Calculated properties

Crystal  Space group  System  expt.  Functional  Remark  Result
Au1 In1 Se2  P4̄2₁m  -  -  DFT (r2SCAN)  -  average electronic dielectric constant 7.50; isotropic average of the static dielectric tensor 11.2; mean energy ⟨ħω⟩ of the polar phonon modes 14 meV; mean energy of the phonon modes ⟨Eph⟩ 15 meV
magnesium gallate  P4₁22  -  -  DFT (r2SCAN)  -  position of the strongest infrared absorption band 442 cm⁻¹; absolute infrared intensity of the most intense band 802 km/mol; total infrared intensity 4496 km/mol; largest ωLO among the polar modes 748 cm⁻¹
sodalite-type Sr₄Al₆WO₁₆  I4̄3m  free holes  -  r²SCAN + spin-orbit coupling  -  peak thermoelectric power factor per relaxation time at 300 K 5.3 ×10¹⁰ W/(m K² s); peak thermoelectric power factor per relaxation time at 600 K 11 ×10¹⁰ W/(m K² s); peak thermoelectric power factor per relaxation time at 900 K 14 ×10¹⁰ W/(m K² s)
zircon-type hafnium silicate  -  -  linear thermal expansion coefficient = 2.77 10⁻⁶/K (polycrystal, 298 K, high-temperature XRD)  DFT (r2SCAN)  -  average linear thermal expansivity at T = 300 K 2.8 ×10⁻⁶ K⁻¹; average linear thermal expansion coefficient between 300 and 1000 K 3.9 ×10⁻⁶ K⁻¹; fully quasi-harmonic thermal expansion coefficient at 300 K 2.9 ×10⁻⁶ K⁻¹; mean Gruneisen coefficient γ(300 K) 0.76; isochoric temperature derivative of pressure at 300 K 1.9 MPa/K; zero-point lattice expansion ΔV/V 0.55 % of volume
Ba2 In1 S5 Sb1  Cmc2₁  free holes  -  HSE06 + spin-orbit coupling  -  900 K Seebeck coefficient when doped to 1e+18 carriers per cubic centimeter 677 μV K⁻¹; 900 K Seebeck coefficient when doped to 1e+19 carriers per cubic centimeter 478 μV K⁻¹; 900 K Seebeck coefficient when doped to 1e+20 carriers per cubic centimeter 282 μV K⁻¹; 900 K Seebeck coefficient when doped to 1e+21 carriers per cubic centimeter 94 μV K⁻¹
ordered In₀.₅Ga₀.₅O  R3̄m  electrons in the conduction band  -  HSE06 + spin-orbit coupling  -  300 K Seebeck coefficient when doped to 1e+18 carriers per cubic centimeter 138 μV K⁻¹; 300 K Seebeck coefficient when doped to 1e+19 carriers per cubic centimeter 0 μV K⁻¹; 300 K Seebeck coefficient when doped to 1e+20 carriers per cubic centimeter -106 μV K⁻¹; 300 K Seebeck coefficient when doped to 1e+21 carriers per cubic centimeter -37 μV K⁻¹
N2 Te1 Th2  I4/mmm  -  -  hybrid DFT (HSE06)  -  electronic contribution to the dielectric constant 8.14; index of refraction 2.85; linear birefringence 0.233; reflectance in the transparent region below the gap 0.231; electronic polarizability 18.7 Å³ per formula unit
O6 Pd2 Zr1  P3̄1m  at 600 K  -  DFT (r2SCAN)  -  wavenumber below which modes carry 50% of the heat in a polycrystal with 100 nm grains 114 cm⁻¹; wavenumber below which modes carry 90% of the heat in a polycrystal with 100 nm grains 270 cm⁻¹
BaZn2As2  P-3m1  at 300 K  -  DFT (r2SCAN)  -  percentage ratio of third-order to harmonic forces under classical thermal sampling 23; percentage share of four-phonon interactions in the scattering of heat-conducting phonons 7; percentage of κ_lat carried by phonon coherences 3
Ca1 Ge2 Mg1 O6  C2/c  electrons in the conduction band  -  r²SCAN + spin-orbit coupling  -  600 K Seebeck coefficient when doped to 1e+18 carriers per cubic centimeter -469 μV K⁻¹; 600 K Seebeck coefficient when doped to 1e+19 carriers per cubic centimeter -275 μV K⁻¹; 600 K Seebeck coefficient when doped to 1e+20 carriers per cubic centimeter -108 μV K⁻¹
Al4 Co1 La1  Pmma  -  -  r²SCAN + spin-orbit coupling  The undoped crystal's own electrons and holes change the coefficient by 10 μV/K or more up to 10²⁰ per cm³ at 300 K, up to 10²¹ at 600 K and up to 10²¹ at 900 K, and the second set's often at heavier doping and lower temperature too. Those values, of which some even have their sign reversed, hang on the overlap, and on giving electrons and holes the same relaxation time. HSE06 gives these bands no gap  undoped thermopower at 300 K with ∇T along c -9 μV K⁻¹; undoped thermopower at 600 K with ∇T along c -6 μV K⁻¹; undoped thermopower at 900 K with ∇T along c -1 μV K⁻¹
Ga2 S1 Te2  Imm2  free holes  -  r²SCAN + spin-orbit coupling  -  peak thermoelectric power factor per relaxation time at 300 K 9.6 ×10¹⁰ W/(m K² s); peak thermoelectric power factor per relaxation time at 600 K 32 ×10¹⁰ W/(m K² s); peak thermoelectric power factor per relaxation time at 900 K 56 ×10¹⁰ W/(m K² s)
ordered SnSe₀.₅S₁.₅  Cm  free holes  -  HSE06 + spin-orbit coupling  -  600 K Seebeck coefficient when doped to 1e+18 carriers per cubic centimeter 695 μV K⁻¹; 600 K Seebeck coefficient when doped to 1e+19 carriers per cubic centimeter 497 μV K⁻¹; 600 K Seebeck coefficient when doped to 1e+20 carriers per cubic centimeter 300 μV K⁻¹; 600 K Seebeck coefficient when doped to 1e+21 carriers per cubic centimeter 124 μV K⁻¹
NaGaH3BP2O10  C2/c  electrons  -  HSE06 + spin-orbit coupling  -  900 K Seebeck coefficient when doped to 1e+18 carriers per cubic centimeter -552 μV K⁻¹; 900 K Seebeck coefficient when doped to 1e+19 carriers per cubic centimeter -355 μV K⁻¹; 900 K Seebeck coefficient when doped to 1e+20 carriers per cubic centimeter -172 μV K⁻¹
Ca3Ga2Sn2SiO12  I41/acd  -  -  DFT (r2SCAN)  -  one-dimensional rms displacement of Ca atoms at 0 K 0.046 Å; one-dimensional rms displacement of Ga atoms at 0 K 0.036 Å; one-dimensional rms displacement of Sn atoms at 0 K 0.030 Å; one-dimensional rms displacement of Si atoms at 0 K 0.039 Å; one-dimensional rms displacement of O atoms at 0 K 0.054 Å
La1 O7 Y1 Zr2  Imma  free holes  -  r²SCAN + spin-orbit coupling  -  900 K Seebeck coefficient when doped to 1e+18 carriers per cubic centimeter 820 μV K⁻¹; 900 K Seebeck coefficient when doped to 1e+19 carriers per cubic centimeter 621 μV K⁻¹; 900 K Seebeck coefficient when doped to 1e+20 carriers per cubic centimeter 423 μV K⁻¹; 900 K Seebeck coefficient when doped to 1e+21 carriers per cubic centimeter 224 μV K⁻¹